First-principles data

According to DFT (r2SCAN), tetragonal BaMoCoAs<sub>2</sub> (I-4m2, No. 119) has a magnetization M of 0.0 μ_B/atom.

According to an optimally tuned hybrid with spin-orbit coupling, pyrochlore Y2Ti2O7 (Fd-3m) has a calculated band gap of 4.8 eV.

At the DFT (r2SCAN) level, tetragonal BaZnAsH (P4/nmm, No. 129) shows a calculated Kane energy at the minimum direct band gap of 0.00 eV and a calculated absorption onset offset E<sub>onset</sub> − E<sub>g</sub> of 1.38 eV.

At the hybrid DFT (HSE06) level, PbICl (Pnma) shows a calculated band gap of 3.5 eV.

According to hybrid DFT (HSE06), cubic Cs<sub>3</sub>BiF<sub>6</sub> (Fm-3m, No. 225) has an E<sub>f</sub> of -2.7 eV per atom.

At the DFT (r2SCAN) level, Sr2MgUO6 (P21/c) shows an E<sub>f</sub> of -3.3 eV per atom.

According to at 0 K, r2SCAN, rhombohedral CsSnF<sub>3</sub> (R3m, No. 160) has a largest linear electro-optic coefficient at constant strain of 5.30 pm/V, a maximum n³r (clamped) of 23.3 pm/V and a clamped (n³r/ε)_max with ε along the field of 1.95 pm/V.

At the rev-vdW-DF2 level, monoclinic CsBiF<sub>4</sub> (P2<sub>1</sub>, No. 4) shows an E<sub>f</sub> of -2.6 eV per atom.

According to r2SCAN+rVV10, 2H-PbI<sub>2</sub> has a lowest optical phonon frequency of 59 1/cm and a highest phonon frequency of 125 1/cm.

According to hybrid DFT (HSE06), hexagonal K<sub>2</sub>HfO<sub>3</sub> (P6<sub>3</sub>/mcm, No. 193) has a calculated smallest valence-to-conduction band separation at the same k-point of 4.79 eV.

At the r2SCAN+rVV10 level, orthorhombic K<sub>2</sub>NaAlAs<sub>2</sub> (Ibam, No. 72) shows a volume per atom of 27 Å^3/atom.

At the r2SCAN, of the electrons alone, at long wavelengths level, orthorhombic Rb<sub>2</sub>PtS<sub>2</sub> (Immm, No. 71) shows a birefringence of 0.784 and a refractive index n of 2.231.

At the DFT (r2SCAN) level, rhombohedral LaMoN<sub>3</sub> (R3c, No. 161) (temperature: 300, grain: 50) shows a phonon thermal conductivity κ<sub>ph</sub> in the direction where it is highest, from the Boltzmann equation with r2SCAN at room temperature of 5.42 W/m·K, a κ<sub>lat</sub> along the lowest-conductivity axis (T = 300 K, BTE, r²SCAN) of 4.81 W/m·K, a ratio of κ<sub>L</sub> in the most conductive direction to that in the least conductive at room temperature (Boltzmann transport, r²SCAN) of 1.13, a κ<sub>L</sub> (avg., isotopically pure, 300 K, r2SCAN-BTE) of 5.24 W/m·K, a mean relative phonon linewidth at room temperature (BTE, r2SCAN) of 2.5 % and a ratio of coherence conductivity κ<sub>c</sub> to total lattice thermal conductivity κ<sub>L</sub> at room temperature (BTE with the r2SCAN functional) of 9 %.

According to at 0 K, r2SCAN, Zn2VN3 (Cmc21) has a largest linear electro-optic coefficient at constant strain of 6.95 pm/V, a maximum n³r (clamped) of 157.9 pm/V and a clamped (n³r/ε)_max with ε along the field of 9.13 pm/V.

According to DFT (r2SCAN), orthorhombic CaHgIn<sub>2</sub> (Cmcm, No. 63) has an E<sub>f</sub> of -0.4 eV per atom.

At the r2SCAN+rVV10 level, Na2CeSe3 (Cmmm) (remark: without LO-TO splitting) shows a maximum zone-center phonon frequency (no LO-TO splitting) of 203 1/cm.

According to DFT (r2SCAN), rhombohedral GaRh<sub>3</sub>O<sub>6</sub> (R3, No. 146) has a calculated smallest valence-to-conduction band separation at the same k-point of 1.60 eV.

According to r2SCAN+rVV10, orthorhombic KWO<sub>2</sub>N (Pma2, No. 28) has a volume per atom of 12 Å^3/atom.

According to DFT (r2SCAN), trigonal Tl<sub>2</sub>TeO<sub>3</sub> (P-3m1, No. 164) has a maximum eigenvalue of the hole effective-mass tensor of 3.97 m0, a hole DOS mass of 2.95 m0, an energy separation to the next band at the valence band maximum of 1.03 eV and a smallest energy separation to the next band among states near the valence band maximum of 0.51 eV.

According to r2SCAN, from the Fermi surface, Ba2Pd (Pnma) has a mean plasma energy ħω_p of 2.12 eV.

At the rev-vdW-DF2 level, orthorhombic SiAsCl (Pmn2<sub>1</sub>, No. 31) shows a volume per atom of 24 Å^3/atom.

At the r2SCAN+rVV10 level, tetragonal SrBe<sub>2</sub>P<sub>2</sub> (I4/mmm, No. 139) shows a magnetization M of 0.0 μ_B/atom.

According to hybrid DFT (HSE06), Li2GeWO6 (R3) has a magnetization M of 0.0 μ_B/atom.

According to DFT-PBEsol, trigonal Ca<sub>2</sub>N (P-3m1, No. 164) has a magnetization M of 0.0 μ_B/atom.

At the hybrid DFT (HSE06) level, monoclinic MoO<sub>3</sub>·2H<sub>2</sub>O (P2<sub>1</sub>, No. 4) shows a calculated band gap of 3.4 eV.

At the DFT (r2SCAN) level, trigonal BaSr<sub>2</sub> (P-3m1, No. 164) shows a volume per atom of 60 Å^3/atom.

At the DFT (r2SCAN) level, trigonal Li<sub>3</sub>NdSb<sub>2</sub> (P-3m1, No. 164) shows a volume per atom of 22 Å^3/atom.

At the HSE06+D3 level, ottemannite Sn2S3 (Pnma) shows an E<sub>f</sub> of -0.5 eV per atom. Measurements on Sn2S3 (Pnma) find a formation enthalpy of -254.5 kJ/mol (powder, 298 K, Knudsen effusion mass loss).

According to DFT (r2SCAN), cubic Li<sub>7</sub>Zn<sub>5</sub>Ge<sub>3</sub> (P-43m, No. 215) has an optical transmission window width above the lowest-energy plasmon of 0.00 eV, a bandwidth of hyperbolic dispersion of 0.00 eV, a C* (CIE L*C*h) of 32, a perceptual lightness L* of 58, an a* (CIE 1976 L*a*b*) of 30 and a b* value of -13.

According to DFT (r2SCAN), tetragonal K<sub>3</sub>Ga<sub>4</sub>Al<sub>5</sub> (I-4m2, No. 119) has a magnetization M of 0.0 μ_B/atom.

At the HSE06 with spin-orbit coupling level, rhombohedral Pt<sub>3</sub>Sn<sub>2</sub>Se<sub>6</sub> (R3m, No. 160) shows a fraction of the CBM spin texture along a single axis (HSE06) of 53 %, a CBM spin splitting (HSE06) of 30 meV, a HSE06 band-gap energy (SOC included) of 1.09 eV, a valence-band-edge spin splitting calculated with HSE06 of 0.000 meV, a CBM k-linear spin-splitting strength (HSE06+SOC) of 0.54 eV Å and a coefficient of the k-linear term in the valence-band-edge spin splitting calculated with HSE06 of 0.01 eV Å.

According to DFT (r2SCAN), VNi3 (P63/mmc) has a density of 8.66 g/cm3, a cohesive energy of 4.86 eV per atom and a D(E<sub>F</sub>) of 0.551 per eV per atom.